DFT results

PET-OMAD-S (machine-learned potential) run on NbP (I41md) finished: single-crystal elastic constant C44 = 91.18 GPa, ν_H = 0.276, v_L (polycrystal) = 6.752 km s⁻¹, speed of sound (shear waves, polycrystal) = 3.757 km s⁻¹, Θ_D (elastic) = 498.8 K [experiment: C44 = 109 GPa (tetragonal non-centrosymmetric, single crystal, 77 K, ultrasound pulse-echo)]
DFT (PBE) run on Al4P3N (P-43m) finished: single-crystal elastic constant C44 = 72.07 GPa
MACE-MPA-0 (machine-learned potential) run on rhombohedral Cd2LaSbO6 (R-3) finished: single-crystal elastic constant C44 = 52.98 GPa, ν_H = 0.306, v_L (polycrystal) = 5.511 km s⁻¹, speed of sound (shear waves, polycrystal) = 2.913 km s⁻¹, Θ_D (elastic) = 396.9 K
PET-OMat-S (machine-learned potential) run on tetragonal Mg6Zn2BN (P4/mmm) finished: single-crystal elastic constant C44 = 29.68 GPa
PET-OMAD-S (machine-learned potential) run on rhombohedral YSc2GaN4 (R3m) finished: single-crystal elastic constant C44 = 79.94 GPa, ν_H = 0.295, v_L (polycrystal) = 7.504 km s⁻¹, speed of sound (shear waves, polycrystal) = 4.048 km s⁻¹, Θ_D (elastic) = 596.7 K
PET-OMat-S (machine-learned potential) run on trigonal Hf8Al4CN3 (P-3m1) finished: single-crystal elastic constant C44 = 102.5 GPa, ν_H = 0.234, v_L (polycrystal) = 5.146 km s⁻¹, speed of sound (shear waves, polycrystal) = 3.031 km s⁻¹, Θ_D (elastic) = 396.4 K
PET-OMat-S (machine-learned potential) run on ScMoC2 (P63/mmc) finished: single-crystal elastic constant C44 = 133.8 GPa, ν_H = 0.236, v_L (polycrystal) = 8.137 km s⁻¹, speed of sound (shear waves, polycrystal) = 4.785 km s⁻¹, Θ_D (elastic) = 707.6 K
DFT (PBE) run on cubic AuGaAl (F-43m) finished: single-crystal elastic constant C44 = 38.34 GPa, ν_H = 0.362, v_L (polycrystal) = 3.843 km s⁻¹, speed of sound (shear waves, polycrystal) = 1.786 km s⁻¹, Θ_D (elastic) = 224.9 K